DFT results

Crystal, Symmetry, System, Method, Remark, Calculated VBM–CBM gap [eV], expt.
sulvanite Cu3VS4, P-43m, -, HSEsol, -, 2.04, "optical gap 1.3 eV (at an unstated temperature, by infrared absorption)"
lead chlorapatite (Pb₅(PO₄)₃Cl), -, -, HSEsol, -, 4.47, -
szomolnokite (FeSO₄·H₂O), "C2/c, no. 15", -, RPBE, -, 0.66, -
orthorhombic alpha-CuSCN, -, using the r²SCAN-relaxed structure, DD-r²SCANH with spin-orbit coupling, -, 4.22, CuSCN (phase not stated): band gap 3.4 eV
K2Ce(PO4)2, I41/amd, on the r2SCAN structure, CAM-B3LYP, -, 6.31, K2Ce(PO4)2 (P21/c): band gap 2.46 eV (optical absorption)
Cu₂ZnGeSe₄, "I-4, no. 82", using the r²SCAN-relaxed structure, HISS, -, 1.48, "band gap 1.38 eV (powder, diffuse reflectance)"
NaBrO₃, "P2₁3, no. 198", -, r²SCANh, -, 6.19, "optical gap 4.85 eV (single crystal, fundamental absorption, indirect transitions, optical absorption)"
Sm₄GaSbS₉, "Aea2, no. 41", -, r²SCANh, 4f levels left out, 3.15, band gap 2.23 eV (orthorhombic)
CsBa2SnS4Cl, P21/c, on the r2SCAN+rVV10 structure, LC-ωPBE, -, 8.86, "CsBa2SnS4Cl (α, monoclinic): band gap 2.6 eV"
CdCl2-type CoCl₂, -, -, PBE+U, -, 2.62, "optical gap 3.35 eV (single crystal, charge-transfer absorption edge)"
weissbergite (TlSbS₂), "P-1, no. 2", after r2SCAN+rVV10 structural relaxation, G₀W₀@HSE06, -, 2.28, "band gap 1.56 eV (300 K, indirect, reflectivity)"
Tl₂BiP₂S₇, "C2/c, no. 15", -, "HSE06, corrected for spin-orbit coupling", -, 2.39, -